First-principles data

A (1 1 1)-oriented surface of Ba3RuO6 in No. 14 was studied in r²SCAN+rVV10, where its ionization energy equals 4.56 eV.
BaYCuS3 in No. 63 was studied in DFT (r2SCAN), where its net magnetic moment equals 0.00 μB/atom.
Ca2Hg in No. 62 was studied in DFT (r2SCAN), where its density equals 4.99 g/cm³, its energy above competing phases equals -13 meV/atom, its cohesive energy equals 2.00 eV/atom and its states at Fermi level equals 0.79 per eV per atom.
A neutral O vacancy in BaGdO2 in R-3m was studied in DFT (r2SCAN), where its change of the net moment by a vacancy equals 0.23 μB.
Zr2CTe in No. 160 was studied in DFT (r2SCAN), where its density equals 7.34 g/cm³, its energy above competing phases equals 19 meV/atom, its cohesive energy equals 6.35 eV/atom and its states at Fermi level equals 0.18 per eV per atom.
Within r²SCAN+rVV10, a neutral Sb vacancy in SbSiTe3 in R-3 (Sb-rich) is found to have a formation energy of 0.94 eV.
Pd13Al2 in No. 2 (elements: metals) was studied in DFT-PBEsol, where its energy of the cheapest swap of two unlike atoms equals -0.02 eV.
Within r²SCAN+U, MgNi7Ge12O32 in Cm is found to have a bulk modulus of 168 GPa.
Within the study of doping limits (r²SCAN, against HSE06's band edges), BaCaSi in No. 62 is found to have a n-type doping limit below the conduction-band bottom of -0.81 eV.
Y4Pt3Ga in No. 6 was studied in DFT (r2SCAN), where its density equals 9.31 g/cm³, its energy above competing phases equals 24 meV/atom, its cohesive energy equals 5.73 eV/atom and its states at Fermi level equals 0.61 per eV per atom.
Mn3Ga2Si3O12 in Ia-3d was studied in r²SCAN+U, where its bulk modulus equals 172 GPa.
Within r²SCAN with the RPA's correction, a neutral Zn vacancy in Zn2GeSiP4 in I-4 is found to have an energy of a vacancy of Zn with the RPA's correction of 3.60 eV.
Within r²SCAN+U, La2Ni2O5 in No. 15 is found to have a volume of 12.7 Å³/atom.
Within DFT (LDA), a (21-30)-oriented surface of kotulskite (palladium monotelluride) in No. 194 is found to have a surface energy of 0.73 J/m2.
Within derived from HSE06, and from the study of self-trapping (r²SCAN, with the carrier's self-interaction removed), with any spin-orbit correction, lithium hexafluorostannate in No. 136 is found to have a theoretical band gap, with any spin-orbit shift, less the depth of the self-trapped electron's level of 4.25 eV.
A (1 1 0)-oriented surface of Tl2MnCl4 in No. 139 was studied in r²SCAN+rVV10 (remark: may be polar), where its surface energy equals 0.60 J/m2.
TiMoB2 in No. 38 was studied in RPA on RPBE's orbitals, for r²SCAN+rVV10's lowest face, where its surface energy by the RPA equals 3.50 J/m².
Within DFT-PBEsol, Sc4TiN5 in No. 71 (remark: 100% if the elements aren't told apart) is found to have a share of the equilibrium shape on its main form of face of 66 %.
Within r²SCAN+rVV10, ordered MgGe0.5Si0.5N2 in No. 31 is found to have a net magnetic moment of 0.00 μB/atom.
Within hybrid DFT (HSE06), ferroelectric perovskite cadmium titanate in No. 33 is found to have a theoretical least direct gap of 3.93 eV. When CdTiO3 (Pnma) is measured, the band gap is 2.8 eV (powder, diffuse reflectance).
Within a calculation of effective masses (r²SCAN on HSE06's structure, without spin-orbit coupling), pyrochlore erbium pyrogermanate is found to have a distance from the holes' edge to the other spin's of 0.00 eV.
A (1 0 0)-oriented surface of pyrite-type magnesium ditelluride was studied in the study of adsorption in HSE06+D4 (starting from r²SCAN+rVV10's structures), where its adsorption energy of CO by HSE06+D4 equals -0.52 eV.
Within DFT (r2SCAN), Sr4CaPd2Sb in No. 140 (spin-paired calculation) is found to have a volume of 32.4 Å³/atom.
SrPd5 in No. 191 was studied in DFT-PBEsol, where its formation energy equals -0.34 eV/atom.